First-principles data

HfNbO6Sr2 (space group P4/mmm, no. 123) | DFT-PBE | volume: 13.9 Å³ per atom
Ag2Se (space group I4/mmm, no. 139), under biaxial strain of -1% in the (001) plane | PET-OMat-S (machine-learned potential) | volume: 22.3 Å³ per atom; vs experimental value: unstrained Ag2Se (P212121): volume = 19.80 Å³/atom (diffraction)
O5Ta2 (space group Pmm2, no. 25), under biaxial strain of -2% in the (001) plane | PET-MAD-S 1.6 (machine-learned potential) | volume: 12.1 Å³ per atom; vs experimental value: unstrained O5Ta2 (Pmmm): volume = 12.73 Å³/atom (diffraction)
AuCr2O4 (space group Fd-3m, no. 227) | PBE+U | volume: 12.0 Å³ per atom
AlAs4Ga6P3 (space group R3m, no. 160) | PET-OMat-S (machine-learned potential) | volume: 22.5 Å³ per atom
C2PbSi (space group P63mc, no. 186) | PBE+D3 | volume: 14.4 Å³ per atom
Ba2PbZrO6 (space group P4/mmm) | DFT-PBEsol | volume: 15.1 Å³ per atom
Mo4SSe7 (space group P3m1, no. 156) | r2SCAN+D3(BJ) | volume: 20.1 Å³ per atom